Lattice constant a: theory against experiment

Sc2FeRh5B2 (P4/mbm): calculated: r2SCAN 9.27 Å; PBE 9.287 Å; PBEsol 9.174 Å | lab: 9.284 Å (298 K); 9.268 Å (diffraction)
Nd2Fe15Co2 (R-3m): calculated: PBE 8.536 Å | lab: 8.56 Å (Th2Zn17 type, XRD Rietveld refinement)
rock-salt SrSe (Fm-3m): calculated: HSE06 6.272 Å; PBE 6.301 Å; PBE0 6.268 Å | lab: 6.23 Å (cF8)
tI32-BaGe3: calculated: PBEsol 7.684 Å; r2SCAN 7.766 Å | lab: 7.824 Å (X-ray powder diffraction); 7.826 Å (293 K, synchrotron powder XRD)
Zn3As2 (P42/nmc): calculated: PBE0 8.379 Å; r2SCAN 8.322 Å; PBEsol 8.279 Å | lab: 8.34 Å (tP40); 8.32 Å (Zn3P2 type); 8.316 Å (Zn3P2 type); 8.33 Å
Ba2Ti2Fe2As4O (I4/mmm): calculated: PBEsol 3.987 Å | lab: 4.028 Å (intergrowth of BaFe2As2 and BaTi2As2O); 4.028 Å (298 K, diffraction)
Sr2CuO4 (I4/mmm): calculated: PBE 3.902 Å; LDA 3.792 Å; r2SCAN 3.851 Å | lab: 3.795 Å (oxygen content 4-δ)
Pb3Si2O7 (R-3c): calculated: PBEsol 10.14 Å | lab: 10.126 Å; 10.13 Å (powder, Guinier X-ray diffraction)
6R-PbI2 (R-3m): calculated: r²SCAN+rVV10 4.568 Å; PBE+D3(BJ) 4.55 Å; rVV10 4.603 Å | lab: 4.557 Å (diffraction)
Li2CaSiO4 (I-42m): calculated: r2SCAN 5.032 Å; PBEsol 5.024 Å | lab: 5.047 Å (tetragonal I-42m)
CoAs2O6 (P-31m): calculated: r2SCAN 4.791 Å | lab: 4.78 Å (PbSb2O6 type); 4.777 Å (neutron powder diffraction)
Zr6FeSb2 (P-62m): calculated: r2SCAN 7.816 Å | lab: 7.756 Å (polycrystal, powder X-ray diffraction)